Computed values

| Formula | Symmetry | measured | Theory | Remark | Result |
|---|---|---|---|---|---|
| glaserite-type K3TmV2O8 | - | - | DFT-r2SCAN | - | mean screening shift of O 1s 1.58 eV |
| cubic Rb2Ba4O | #216 | - | DFT-PBE | - | calculated band gap 0.0 eV |
| SrB2O4 | R-3 | - | r²SCAN+rVV10 | - | magnetic moment 0.0 μB/atom |
| RbCa(CO3)F | P-6m2 | - | DFT-r2SCAN | - | magnetic moment 0.0 μB/atom |
| CsBaAs | P4/nmm | - | DFT-HSE06 | - | calculated band gap 1.5 eV |
| Hf2B3Cl | P-3m1 | - | DFT-r2SCAN | - | volume 13 Å³/atom |
| SrIn2P2 | P63/mmc | - | r²SCAN+rVV10 | - | density 4.83 g/cm³; energy above competing phases -72 meV/atom; cohesive energy 3.65 eV/atom |
| zinc-blende aluminum phosphide | - | bulk modulus = 95 GPa | DFT-r2SCAN | - | bulk modulus 90 GPa |
| orthorhombic Rb2AgTaS4 | #70 | - | the Bethe-Salpeter equation (on r²SCAN's bands) | - | total oscillator strength of the first bright exciton 0.28 per nm³; height of the lowest singlet exciton above the lowest triplet 239.8 meV; best-polarised oscillator strength of the first bright exciton 0.8 per nm³; binding energy of the lowest singlet exciton by the Bethe-Salpeter equation 1.061 eV; height of the first bright exciton above the lowest singlet 474 meV; separation of the lowest singlet from the first that isn't dark 0.000 meV |
| orthorhombic Zr3W2NiSi3 | #38 | - | DFT-r2SCAN | - | density 8.95 g/cm³; energy above competing phases 56 meV/atom; cohesive energy 6.45 eV/atom; states at Fermi level 0.33 per eV per atom |
| trigonal ordered Sc0.5Al0.5N | #156 | - | r²SCAN+rVV10 | - | magnetic moment 0.0 μB/atom |
| tetragonal FrLi(N3)2 | #122 | - | r²SCAN+rVV10 | - | change of the mean refractive index with pressure 30.36 10⁻³ per GPa; largest acousto-optic figure of merit for longitudinal sound 51.1 10⁻¹⁵ s³/kg; largest Brillouin figure n⁷p²/ρv 599.9 10⁻⁹ m² s/kg |
| HoScB4 | Pmmm | - | a learned potential, Reuss's bound at 300 K, on a structure that the potential relaxed and DFT didn't | - | Reuss bulk modulus at 300 K by a learned potential 176.4 GPa |
| orthorhombic AlC2N3 | #40 | - | rev-vdW-DF2 | - | magnetic moment 0.0 μB/atom |
| LiMg2Au | Fm-3m | - | r²SCAN, for the best-conducting or the mean polarisation | - | energy of the lowest plasmon for the best-conducting or the mean polarisation 2.59 eV |
| orthorhombic ordered SrSn0.25Si0.75 | #25 | - | DFT-r2SCAN | - | density 3.89 g/cm³; energy above competing phases 32 meV/atom; cohesive energy 3.63 eV/atom; states at Fermi level 0.32 per eV per atom |
| cubic cesium hydride (CsH) | #221 | - | the Bethe-Salpeter equation (on r²SCAN's bands) | - | binding energy of the lowest singlet exciton by the Bethe-Salpeter equation 0.371 eV; height of the first bright exciton above the lowest singlet 0.000 meV; total oscillator strength of the first bright exciton 4.82 per nm³; best-polarised oscillator strength of the first bright exciton 4.8 per nm³; height of the lowest singlet exciton above the lowest triplet 159.9 meV |
| ScPO4 | I41/a | - | DFT-HSE06 | - | calculated least direct gap 6.27 eV |
| rhombohedral Lu2ThS | #166 | - | DFT-PBEsol | - | resistivity at 300 K of a square wire 8 nm wide 44.0 μΩ cm |
| monoclinic thallium(III) selenide (Tl2Se3) | #15 | - | DFT-r2SCAN | without LO-TO splitting | highest zone-center phonon 252 cm-1 |
| monoclinic Ca3Ga2N4 | #15 | - | DFT-r2SCAN | - | magnetic moment 0.0 μB/atom |
| triclinic TaO2(ClO2) | #1 | - | r²SCAN+rVV10 | - | volume 15 Å³/atom |
| trigonal LuCuTe2 | #156 | - | r²SCAN, of the electrons alone, at long wavelengths | - | birefringence 0.097; refractive index 3.260 |
| InTaO3 | R-3 | - | DFT-HSE06 | - | calculated band gap 2.3 eV |
| orthorhombic NdRu2B2 | #70 | - | PBEsol, Reuss's bound at 300 K | - | Reuss bulk modulus at 300 K by PBEsol 182 GPa |
| rhombohedral Ba2Pd | #166 | - | PBEsol with the coupling to phonons | - | Sommerfeld coefficient γ 3.07 mJ/(mol K²) |
| trigonal Rh2IrH | #164 | - | anisotropic Eliashberg theory in PBEsol | - | superconducting temperature by anisotropic Eliashberg theory 0.7 K |
| hexagonal tantalum diboride | - | volume = 8.81 Å³/atom (diffraction) | DFT-r2SCAN | - | volume 9 Å³/atom |
| tetragonal MgHg2Cd2Te5 | #119 | - | DFT-r2SCAN | - | magnetic moment 0.0 μB/atom |
| Ca2FeH6 | Fm-3m | - | DFT-r2SCAN | - | volume 9 Å³/atom |
| orthorhombic SrPtO3 | #63 | - | DFT-r2SCAN | - | formation energy -1.7 eV/atom |
| tetragonal BaRhN | #123 | - | PBE+D3 | - | spin polarisation of the current, negative for the minority spin 0.0 %; difference between the highest and the lowest plasma frequency 7.56 eV |